hybrid DFT (HSE06) gives Ni2CoGa [F-43m] an average volume per atom of 11.7 Å^3/atom.
rVV10 predicts that trigonal Sn<sub>3</sub>S<sub>2</sub>Se<sub>4</sub> [P-3m1] has an average volume per atom of 26.1 Å^3/atom.
DFT-PBEsol gives tetragonal BaNiPF [P4/nmm] (-1.6% biaxial strain in the (001) plane) an average volume per atom of 17.8 Å^3/atom.
hybrid DFT (HSE06) gives Nb [Fddd] an average volume per atom of 18.2 Å^3/atom. In the lab, Nb (Im-3m) shows a volume of 18.56 Å³/atom (diffraction).
r2SCAN+rVV10 gives trigonal As<sub>2</sub>Se<sub>3</sub> (arsenic triselenide) [P-3m1] (at 2 GPa) an average volume per atom of 22.4 Å^3/atom. Experiment gives As2Se3 (P21/c) at ambient pressure a volume of 25.62 Å³/atom (diffraction).
DFT (r2SCAN) predicts that cubic TaNiGa [F-43m] (+1% biaxial strain in the (001) plane) has an average volume per atom of 15.6 Å^3/atom.
DFT-PBEsol gives tetragonal LiAuF<sub>4</sub> (lithium tetrafluoroaurate) [I4/mcm] an average volume per atom of 12.4 Å^3/atom. In the lab, LiAuF4 (C2/c) shows a volume of 12.22 Å³/atom (diffraction).
DFT-PBEsol gives orthorhombic CsKCu<sub>2</sub>Cd<sub>2</sub>S<sub>4</sub> [Cmm2] an average volume per atom of 25.0 Å^3/atom.
hybrid DFT (HSE06) predicts that rhombohedral AuAgCl<sub>6</sub> [R-3] (-0.5% biaxial strain in the (0001) plane) has an average volume per atom of 25.2 Å^3/atom.
DFT (r2SCAN) gives orthorhombic CsLiCu<sub>2</sub>Br<sub>4</sub> [I222] (+1% uniaxial strain along [100]) an average volume per atom of 32.4 Å^3/atom.
DFT (r2SCAN) predicts that BaCaAu2Sb2 [P-3m1] has an average volume per atom of 28.2 Å^3/atom.
DFT (r2SCAN) gives tetragonal Cs<sub>2</sub>TeBr<sub>4</sub>I<sub>2</sub> [I4/mmm] an average volume per atom of 41.0 Å^3/atom.
DFT (r2SCAN) predicts that orthorhombic PdPt<sub>5</sub>Ag<sub>2</sub> [Immm] (-0.8% uniaxial strain along [001]) has an average volume per atom of 15.5 Å^3/atom.
DFT (LDA) gives B2 PdCu an average volume per atom of 12.6 Å^3/atom. As measured, PdCu (Pm-3m) has a volume of 13.34 Å³/atom (diffraction).
GAM predicts that Cs2KRbSe2 [P-4m2] has an average volume per atom of 49.0 Å^3/atom.
DFT (r2SCAN) predicts that tetragonal Mg<sub>2</sub>Si (magnesium silicide) [P4/nmm] has an average volume per atom of 19.9 Å^3/atom. In experiments on Mg2Si (Fm-3m), the volume is 21.22 Å³/atom (diffraction).